Rb3Ca2SnCl9 in P-3m1 | r2SCAN+rVV10 | mean Bader charge (Rb) 0.91 e | mean Bader charge (Ca) 1.58 e | mean Bader charge (Sn) 1.37 e | mean Bader charge (Cl) -0.80 e
Cs2LiF3 in C2/m | r2SCAN | electron density of states mass 0.47 m_e | effective density of conduction states at 300 K 8.1e+18 per cm³ | distance to the next conduction band 0.72 eV | hole mass 4.7 m_e | hole density of states mass 8.9 m_e | effective density of valence states at 300 K 6.7e+20 per cm³
VCoIrZn in F-43m | r2SCAN | mean Bader basin volume (V) 9.2 Å³ | mean Bader basin volume (Co) 11.9 Å³ | mean Bader basin volume (Ir) 19.7 Å³ | mean Bader basin volume (Zn) 10.5 Å³
DyGa in Cmcm | r2SCAN | volume 23.6 Å³ per atom [lab value: volume 24.02 Å³/atom (diffraction)]